{"formula": "Ga2CS", "sg": "R3m", "xc": "AM05", "ΔH_f [eV atom⁻¹]": -0.05}
{"formula": "GeS (germanium monosulfide)", "sg": "Ibam", "xc": "r²SCAN", "remark": "doubtful: it includes the strain energy of another functional's geometry", "ΔH_f [eV atom⁻¹]": -0.14, "lab value": "GeS (Pnma): formation enthalpy = -17 kcal/mol (298 K)"}
{"formula": "HfSiO4 (hafnium orthosilicate)", "sg": "C2/m", "xc": "GGA-PBEsol", "ΔH_f [eV atom⁻¹]": -3.13, "lab value": "HfSiO4 (I41/amd): formation enthalpy = -2050 kJ/mol (powder, 298 K, drop solution calorimetry)"}
{"formula": "HfSnSi2O8", "sg": "I-4m2", "xc": "GGA-PBE", "ΔH_f [eV atom⁻¹]": -2.64}
{"formula": "Sn3Ge3N8", "sg": "R3", "xc": "r²SCAN", "ΔH_f [eV atom⁻¹]": 0.13}
{"formula": "PtAuZn2Ge2", "sg": "R3m", "xc": "PET-OMat-S (machine-learned potential)", "ΔH_f [eV atom⁻¹]": -0.25}
{"formula": "ZrSi2C3", "sg": "P3m1", "xc": "vdW-DF2", "remark": "doubtful: it includes the strain energy of another functional's geometry", "ΔH_f [eV atom⁻¹]": 0.46}
{"formula": "Sr6SiGeO2", "sg": "Pmma", "case": "ordered Pmma structure with 33% unlike-atom pairs", "xc": "GGA-PBE", "ΔH_f [eV atom⁻¹]": -1.37}
{"formula": "Mo6BC3", "sg": "Amm2", "xc": "r²SCAN", "ΔH_f [eV atom⁻¹]": 0.10}
{"formula": "LiAg3V4O12", "sg": "Cm", "xc": "PBE+U", "ΔH_f [eV atom⁻¹]": -1.91}
{"formula": "Sm2Mn15Ni2", "sg": "R-3m", "xc": "GGA-PBE", "ΔH_f [eV atom⁻¹]": 0.03}
{"formula": "HgPbF6", "sg": "P4/mmm", "xc": "r²SCAN", "remark": "doubtful: it includes the strain energy of another functional's geometry", "ΔH_f [eV atom⁻¹]": -1.79}
{"formula": "HgZn2PSb", "sg": "P4mm", "xc": "PBE+D3(BJ)", "ΔH_f [eV atom⁻¹]": 0.15}
{"formula": "ZrGa8", "sg": "I4/mmm", "xc": "LDA", "remark": "doubtful: it includes the strain energy of another functional's geometry", "ΔH_f [eV atom⁻¹]": -0.08}
{"formula": "HgZnS2", "sg": "P3m1", "xc": "PET-OMat-S+D3(BJ) (machine-learned potential)", "ΔH_f [eV atom⁻¹]": -0.50}
{"formula": "LiInB2C2", "sg": "P-3m1", "xc": "PET-OMat-S (machine-learned potential)", "ΔH_f [eV atom⁻¹]": 0.01}